DFT results

HSE06 run on GeCu2O4 (C2/c) finished: cell parameter a = 7.863 Å, b = 7.864 Å, c-axis length = 9.919 Å
r²SCAN run on Cd5Hg3S8 (P3m1), I_{S} (site 3 of 8), 1 in 24 finished: cell parameter a = 4.206 Å, c-axis length = 27.49 Å, average of the 4 shortest interatomic distances from the doping site = 3.070 Å, atomic volume change ΔΩ/Ω0 = 2.315 %
PBEsol run on CrPd14Ag (P4/mmm) finished: cell parameter a = 5.492 Å, c-axis length = 7.720 Å
r²SCAN run on cotunnite HfO2, Ca_{Hf}, 1 in 16 finished: cell parameter a = 5.570 Å, b = 3.327 Å, c-axis length = 6.498 Å, average of the 9 shortest interatomic distances from the doping site = 2.396 Å, atomic volume change ΔΩ/Ω0 = 1.297 %
r²SCAN run on InGa4As2Sb3 (I-4m2) finished: cell parameter a = 4.265 Å, c-axis length = 30.24 Å, D_calc = 5.487 g/cm3, average distance from each atom to its closest neighbor = 2.581 Å, shortest interatomic distance = 2.524 Å
r²SCAN run on MgTl2MnF6 (Fm-3m) finished: cell parameter a = 8.307 Å
r²SCAN run on ScV4Al8 (I4/mmm), Zn substituting for Al (10-fold site), 1 in 16 finished: cell parameter a = 8.964 Å, c-axis length = 5.195 Å, average of the 10 shortest interatomic distances from the doping site = 2.735 Å, atomic volume change ΔΩ/Ω0 = -0.150 %
r²SCAN run on ZrRuCo4 (F-43m) finished: cell parameter a = 6.770 Å, D_calc = 9.164 g/cm3, average distance from each atom to its closest neighbor = 2.525 Å, average bond length from Zr to its 16 closest atoms = 2.837 Å
r²SCAN run on Sc4Al3N7 (R3m), Se substituting for N (site 3 of 7), 14.3% Se finished: cell parameter a = 3.112 Å, c-axis length = 55.36 Å, average of the 6 shortest interatomic distances from the doping site = 2.654 Å, atomic volume change ΔΩ/Ω0 = 10.08 %
r²SCAN run on Zr4AuAs (P4/mcc), Nb_{Zr}, 1 in 16 finished: cell parameter a = 6.641 Å, c-axis length = 5.523 Å, average of the 5 shortest interatomic distances from the doping site = 2.835 Å, atomic volume change ΔΩ/Ω0 = -0.989 %
r²SCAN run on IrIn8O8 (I4/mmm), Ge substituting for In (site 2 of 2), 1 in 16 finished: cell parameter a = 7.191 Å, c-axis length = 10.25 Å, average of the 4 shortest interatomic distances from the doping site = 2.025 Å, atomic volume change ΔΩ/Ω0 = -1.865 %
r²SCAN run on Ta2TiO6 (P42/mnm) finished: cell parameter a = 4.780 Å, c-axis length = 9.101 Å
r²SCAN run on Rh2MoO6 (P42/mnm) finished: cell parameter a = 4.609 Å, c-axis length = 9.075 Å [measured: a = 4.606, c = 9.063 Å (diffraction)]
r²SCAN run on Cd3Zn4S3Te4 (R3m), Bi_{S} (site 2 of 3), 1 in 9 finished: cell parameter a = 4.241 Å, c-axis length = 74.41 Å, average of the 4 shortest interatomic distances from the doping site = 2.802 Å, atomic volume change ΔΩ/Ω0 = 1.597 %
r²SCAN run on Ba2AgB2O6 (C2/m), Si substituting for B, 1 in 6 finished: cell parameter a = 10.54 Å, b = 5.277 Å, c-axis length = 6.397 Å, average of the 3 shortest interatomic distances from the doping site = 1.567 Å, atomic volume change ΔΩ/Ω0 = 2.275 %
r²SCAN run on Co3Si (P63/mmc), Pb substituting for Co, 1 in 18 finished: cell parameter a = 4.994 Å, c-axis length = 3.993 Å, average of the 12 shortest interatomic distances from the doping site = 2.606 Å, atomic volume change ΔΩ/Ω0 = 5.992 %
r²SCAN run on Ba3Ru2BiO9 (P-3m1), N_{O} (next to 1 Ru), 1 in 18 finished: cell parameter a = 5.843 Å, c-axis length = 7.244 Å, average distance from the dopant site to its nearest neighbor = 1.722 Å, atomic volume change ΔΩ/Ω0 = 0.789 %
PBEsol run on GaBPAs (R3m), Sn_{Ga}, under -1.2% of biaxial strain in the (0001) plane (on the ordered crystal's own axes), 1 in 7 finished: cell parameter a = 3.560 Å, c-axis length = 18.25 Å, average of the 4 shortest interatomic distances from the doping site = 2.466 Å, atomic volume change ΔΩ/Ω0 = 1.518 %
r²SCAN run on Hg2ZnSe3 (P3m1), Cl_{Se} (next to 4 Hg), 1 in 12 finished: cell parameter a = 4.245 Å, c-axis length = 10.63 Å, average of the 4 shortest interatomic distances from the doping site = 2.909 Å, atomic volume change ΔΩ/Ω0 = 1.777 %
r²SCAN run on CdHgSTe (R3m) finished: cell parameter a = 4.414 Å, c-axis length = 43.20 Å
PBEsol run on Ca5Mg (P-6m2) finished: cell parameter a = 3.799 Å, c-axis length = 18.18 Å
r²SCAN run on 4H-SiC (P63mc), Se substituting for Si (site 2 of 2), 1 in 16 finished: cell parameter a = 3.094 Å, c-axis length = 10.25 Å, average of the 4 shortest interatomic distances from the doping site = 2.118 Å, atomic volume change ΔΩ/Ω0 = 2.914 %
HSE06 run on γ-Mg2GeO4, Te_{Mg}, 1 in 16 finished: cell parameter a = 8.352 Å, average of the 6 shortest interatomic distances from the doping site = 2.295 Å, atomic volume change ΔΩ/Ω0 = 3.801 %
r²SCAN run on face-centered cubic Ru finished: cell parameter a = 3.785 Å, D_calc = 12.38 g/cm3, average distance from each atom to its closest neighbor = 2.677 Å, shortest interatomic distance = 2.677 Å [measured: Ru (hcp, P63/mmc): density 12.3 g/cm³ (300 K)]
r²SCAN run on Cd3Zn4SSe6 (Cm), Sb substituting for Zn (site 3 of 4), 1 in 12 finished: cell parameter a = 13.72 Å, b = 4.134 Å, c-axis length = 12.50 Å, average of the 4 shortest interatomic distances from the doping site = 2.886 Å, atomic volume change ΔΩ/Ω0 = 2.167 %
r²SCAN run on Ti4RhAg (P4/mmm) finished: cell parameter a = 3.019 Å, c-axis length = 10.69 Å, D_calc = 6.856 g/cm3, average distance from each atom to its closest neighbor = 2.746 Å, shortest interatomic distance = 2.671 Å
HSE06 run on ScAl2N3 (P-6m2), Hg_{Al} (site 1 of 3), 1 in 12 finished: cell parameter a = 3.497 Å, c-axis length = 12.81 Å, average of the 5 shortest interatomic distances from the doping site = 2.215 Å, atomic volume change ΔΩ/Ω0 = 2.887 %
r²SCAN run on GaInAsSb (P2/m) finished: cell parameter a = 7.583 Å, b = 4.314 Å, c-axis length = 7.571 Å, D_calc = 5.402 g/cm3, average distance from each atom to its closest neighbor = 2.627 Å, average bond length from In to its 4 closest atoms = 2.730 Å
r²SCAN run on La3IrPt2 (C2/m), Pd substituting for Pt (site 2 of 2), 1 in 12 finished: cell parameter a = 13.91 Å, b = 4.595 Å, c-axis length = 9.815 Å, average of the 8 shortest interatomic distances from the doping site = 2.992 Å, atomic volume change ΔΩ/Ω0 = 0.065 %
r²SCAN run on Be2STe (I-42d), N_{S}, 1 in 8 finished: cell parameter a = 5.236 Å, c-axis length = 10.29 Å, average of the 4 shortest interatomic distances from the doping site = 1.675 Å, atomic volume change ΔΩ/Ω0 = -3.335 %
r²SCAN run on B2 VRu (Pm-3m), Re_{V}, 1 in 16 finished: cell parameter a = 2.995 Å, average of the 8 shortest interatomic distances from the doping site = 2.753 Å, atomic volume change ΔΩ/Ω0 = 0.902 %
r²SCAN run on Al6Ge5 (R-3c), Bi substituting for Al, 4.17% Bi finished: cell parameter a = 11.57 Å, c-axis length = 11.72 Å, average of the 5 shortest interatomic distances from the doping site = 2.893 Å, atomic volume change ΔΩ/Ω0 = 2.045 %